| crystal | symmetry | case | functional | remark | result | observed |
|---|---|---|---|---|---|---|
| Sn2CGe | No. 160 | -1.5% biaxial strain in the (10-10) plane | DFT-PBE | - | calculated energy band gap 0.00 eV | - |
| ThB6 (thorium hexaboride) | No. 221 | +1.6% biaxial strain in the (001) plane, other dimensions held | DFT (r2SCAN) | - | mean NN distance 1.844 Å; shortest B–neighbor distance in the first coordination shell 1.628 Å; maximum first-shell bond length around boron 1.784 Å | - |
| CdHg3Se4 | No. 215 | -1.5% biaxial strain in the (001) plane, other dimensions held | PBEsol0 | - | calculated energy band gap 0.00 eV | - |
| Mg2MnSe3 | No. 12 | -1% biaxial strain in the (100) plane | PET-OMat-S (machine-learned potential) | - | volume per atom 20.4 Å^3/atom | - |
| VSn3S8 | No. 10 | -1.6% uniaxial strain along [010] | PBE+D3(BJ) | - | maximum first-shell bond length around sulfur 2.604 Å; mean strain normal to the load axis 0.481 % | - |
| CdI2-type tin diselenide | - | - | DFT (LDA) | - | calculated smallest direct gap 0.681 eV | smallest direct gap 1.62 eV (optical measurement) |
| TlNaCl2 | R-3m | - | DFT-PBE | - | formation enthalpy -1.43 eV/atom | - |
| Pb5CdTe6 | C2/m | +2% uniaxial strain along [100], other dimensions held | DFT-PBEsol | - | mean NN distance 3.130 Å; shortest Cd–neighbor distance in the first coordination shell 3.055 Å; maximum first-shell bond length around cadmium 3.134 Å | - |
| InH2F | No. 123 | -1.5% biaxial strain in the (001) plane | DFT-PBEsol | - | out-of-plane strain ε⊥ for the (001) orientation 0.128 % | - |
| CoIr3Ni2Si3 | No. 156 | - | DFT-PBE | - | spin polarization near the Fermi level -19.90 %; highest spin moment of any atom 1.897 μB | - |
| Hf6TaNbC8 | C2/m | -3% biaxial strain in the (001) plane | SevenNet-0 (machine-learned potential) | - | volume per atom 11.8 Å^3/atom | - |
| PtAl2 | P-3m1 | - | DFT-PBEsol | - | density of states within about 0.2 eV of the Fermi energy 0.343 states/eV per atom | - |
| Hf2TiMoSi4 | No. 6 | +1% biaxial strain in the (001) plane | DFT-PBE | - | density of states within about 0.2 eV of the Fermi energy 0.577 states/eV per atom; total energy per atom referenced to zero strain 2.487 meV/atom; direction-averaged in-plane stress σip (positive for tension) 2.528 GPa | - |
| t-hafnia | - | -3.6% biaxial strain in the (100) plane | DFT-PBE | doubtful | directionally averaged hole effective mass (harmonic mean) 2.953 m₀ | - |
| MnFePtAl | No. 216 | - | revPBE | - | magnetic moment 1.01 μB/atom | - |
| HfZrTi2N4 | No. 47 | +1.6% biaxial strain in the (010) plane, other dimensions held | MACE-MPA-0 (machine-learned potential) | - | total energy per atom referenced to zero strain 10.63 meV/atom; direction-averaged in-plane stress σip (positive for tension) 9.341 GPa | - |
| AlBN2 | No. 156 | -2.4% biaxial strain in the (0001) plane | DFT-PBEsol | - | wavenumber of the lowest-lying optical phonon at the Brillouin zone centre (negative if imaginary) 298.4 cm⁻¹; relative permittivity εr (electronic contribution, averaged over directions) 4.963 | - |
| PbZnSe2 | No. 156 | - | DFT-PBE | without LO-TO splitting | ω_max(Γ) 191 cm⁻¹ | - |
| fcc Fe | Fm-3m | - | SevenNet-l3i5 (machine-learned potential) | doubtful: the cell is unstable against strain in DFT | compression modulus 122 GPa | bulk modulus 127 GPa (fcc, zero-pressure value from linear pressure fit, synchrotron X-ray diffraction) |
| TiGa3N4 | Pm-3m | - | SevenNet-0 (machine-learned potential) | - | compression modulus 217 GPa | - |
| CsO3Cl | No. 160 | on the lattice of RbO3Cl | hybrid DFT (HSE06) | - | calculated smallest direct gap 6.827 eV | - |
| NaAsSe2 | R-3m | - | HSE06@PBE | - | calculated smallest direct gap 1.877 eV | NaAsSe2 (gamma, monoclinic Pc): band gap 1.87 eV (powder, 300 K, diffuse reflectance) |
| MgCdTe2 | No. 160 | -3% biaxial strain in the (0001) plane | DFT-PBEsol | - | electron band mass 0.11 m₀ | - |
| Hf2Zr3N5 | R-3m | - | DFT-PBE | - | elastic stiffness coefficient c33 416.2 GPa; elastic stiffness coefficient c44 184.0 GPa; Hill-averaged Poisson ratio 0.249; polycrystalline longitudinal sound velocity 6.869 km s⁻¹; polycrystalline shear wave velocity 3.968 km s⁻¹; elastic Debye temperature θD 573.1 K | - |
| InAlPI | No. 99 | on the lattice of InGaPI | rev-vdW-DF2 | - | mean NN distance 2.804 Å; average Al-site bond length (5 nearest neighbors) 2.637 Å | - |
| CuGaAl | No. 216 | - | SevenNet-l3i5 (machine-learned potential) | - | wavenumber of the lowest-lying optical phonon at the Brillouin zone centre (negative if imaginary) 160.5 cm⁻¹ | - |
| In3AlP3As | No. 39 | +0.5% uniaxial strain along [010] | PBE+D3 | - | calculated smallest direct gap 0.944 eV | - |
| FeCoPtNi | No. 47 | +1.6% uniaxial strain along [001] | DFT-PBEsol | - | volume per atom 12.0 Å^3/atom | - |
| Mg2SnSiSb4 | I-4 | - | SevenNet-0 (machine-learned potential) | - | volume per atom 33.6 Å^3/atom | - |
| anti-CdCl2-type Cs2O | R-3m | +2.4% biaxial strain in the (0001) plane, other dimensions held | DFT (LDA) | - | calculated energy band gap 0.88 eV | unstrained Cs2O (R-3m): band gap 2.0 eV |
| L12 Pt3Ga | Pm-3m | - | DFT (r2SCAN) | - | wavenumber of the lowest-lying optical phonon at the Brillouin zone centre (negative if imaginary) 89.10 cm⁻¹ | - |
| Cd3SnTe4 | No. 74 | - | TPSS | - | density of states within about 0.4 eV of the Fermi energy 0.221 states/eV per atom | - |